First-principles data

cubic scandium fluoride, compare: structure
functional: DFT-LDA
LDA equilibrium volume: 15.68 Å^3/atom
E_f (LDA): -4.174 eV/atom
lab value: volume 16.15 Å³/atom (300 K, diffraction), formation enthalpy -1629.2 kJ/mol (298 K)